DFT results

| Formula | Space group | Case | Functional | Remark | Result | observed |
|---|---|---|---|---|---|---|
| Ta3CP2 | R32 | - | BLYP | - | computed bandgap 0.00 eV | - |
| monoclinic ZrPtS4 | C2/m | -0.8% [001] uniaxial strain | SCAN | doubtful | directionally averaged hole effective mass (harmonic mean) 0.875 m0 | - |
| L10 NiPt | - | - | EAM (force field) | - | compression modulus 215 GPa | - |
| orthorhombic AuCuSn2 | Pmma | - | PBE+D3 | - | N(E) within ~0.2 eV of E_F 0.347 states/eV per atom | - |
| ZrNBr | Cmmm | at 6 GPa | HSE03 | - | computed bandgap 0.00 eV | - |
| tetragonal La2PtO4 | I4/mmm | under an applied pressure of 2 GPa | DFT-PBEsol | doubtful | N(E) within ~0.2 eV of E_F 0.327 states/eV per atom | - |
| monoclinic Hf2Zr3MoN6 | Cm | -1.5% biaxial strain parallel to (100) | DFT-PBE | - | cell parameter a 12.39 angstrom; b lattice parameter 3.074 angstrom; c-axis lattice parameter 7.605 angstrom; ρ_calc 9.837 g/cm^3; mean distance to the closest neighbouring atom 2.220 angstrom; shortest center-to-vertex distance in the Hf coordination polyhedron 2.212 angstrom | - |
| rhombohedral Al3B2P2As3 | R3m | - | AM05 | - | directionally averaged hole effective mass (harmonic mean) 0.294 m0 | - |
| Hf4CrN5 | I4/m | -1% biaxial strain in the (001) plane | MACE-MPA-0 (machine-learned potential) | - | volume 11.0 Å³/atom | - |
| trigonal Ga6PN5 | P31m | - | DFT-PBE | - | directionally averaged hole effective mass (harmonic mean) 0.405 m0 | - |
| cubic VPt3 | Pm-3m | - | DFT-PBEsol | - | N(E) within ~0.2 eV of E_F 1.067 states/eV per atom; spin polarisation of the electronic states near the Fermi level 74.37 %; largest local magnetic moment (spin contribution) 1.390 Bohr magnetons | VPt3 (phase not stated): ordered moment 1 μB (for V, 1.7 K, atomically ordered) |
| Ba2YNbO6 | Fm-3m | +0.5% biaxial strain in the (111) plane | DFT (LDA) | - | computed bandgap 2.89 eV | unstrained Ba2YNbO6 (Fm-3m): band gap 3.8 eV (powder, diffuse reflectance) |